First-principles data

Formula & Symmetry & System & Theory & Remark & Top optical phonon [cm⁻¹] & measured \\
\hline
zirconium lead oxide Zr3PbO8 & P-43m & - & PET-OMat-S+D3(BJ) (machine-learned potential) & without LO-TO splitting & 651 & - \\
epsilon-Ag3Sn & Pmmn & +1.5% uniaxial strain along [010], other dimensions held & PET-MAD-S 1.6 (machine-learned potential) & without LO-TO splitting & 146 & - \\
lanthanum bismuth aluminum oxide LaBiAl2O6 & R3 & biaxially strained by +3% in the (0001) plane & DFT (r2SCAN) & without LO-TO splitting & 698 & - \\
Rb4HCl2Br & P2/m & - & rev-vdW-DF2 & without LO-TO splitting & 458 & - \\
LuSb2O4Cl & P4/mmm & - & MACE-MPA-0 (machine-learned potential) & without LO-TO splitting & 555 & - \\
Pd-Au compound Pd3Au & I4/mmm & biaxially strained by -0.75% in the (100) plane & DFT-PBEsol & without LO-TO splitting & 215 & - \\
alpha-MgCl2 & - & - & HSE06+D3 & without LO-TO splitting & 352 & - \\
molybdenum bromide MoBr6 & R-3 & at 4 GPa & rVV10 & without LO-TO splitting & 233 & - \\
ZnWSe4 & C2/c & at 1.5 GPa & rVV10 & without LO-TO splitting & 260 & - \\
calcium tin tungsten oxide CaSnWO6 & P312 & - & DFT (LDA) & without LO-TO splitting & 784 & - \\
Fe6AlGaSi4 & I4/mmm & +1.5% uniaxial strain along [001] & DFT (r2SCAN) & without LO-TO splitting & 442 & - \\
GeSnS2Se2 & Cm & in the unit cell of ZrSnS2Se2 & r²SCAN+D3(BJ) & without LO-TO splitting & 315 & - \\
Zn5S4Te & I-4 & - & DFT (r2SCAN) & without LO-TO splitting & 324 & - \\
V2Co3 & I4/mmm & - & DFT-PBEsol & without LO-TO splitting & 304 & - \\
tetragonal Ru2Ge3 & - & biaxially strained by +3% in the (001) plane & DFT (r2SCAN) & without LO-TO splitting & 306 & - \\
Zr3AgZn2 & P4/mmm & -0.8% biaxial strain in the (001) plane & PET-MAD-S 1.6 (machine-learned potential) & without LO-TO splitting & 188 & - \\
TiCuAl & P63/mmc & - & DFT (LDA) & without LO-TO splitting & 375 & - \\
ScHf4N4 & I4/m & - & DFT-PBEsol & without LO-TO splitting & 563 & - \\
half-Heusler HfRhSb & F-43m & - & DFT (r2SCAN) & without LO-TO splitting & 202 & - \\
ScNbP2 & R3m & - & MACE-MPA-0 (machine-learned potential) & without LO-TO splitting & 302 & - \\
cesium rubidium iridium selenide CsRb2Ir3Se6 & Cm & - & hybrid DFT (HSE06) & without LO-TO splitting & 227 & - \\
tin oxide SnO2 & C2/m & - & PET-OMat-S (machine-learned potential) & without LO-TO splitting & 702 & SnO2 (rutile, P42/mnm): highest zone-centre phonon 779.2 cm⁻¹ (powder, Raman) \\
lead titanium oxide PbTi2O5 & Pmmn & - & DFT-PBEsol & without LO-TO splitting & 858 & - \\
Cs3SO4Br & P-43m & - & DFT-PBEsol & without LO-TO splitting & 1021 & - \\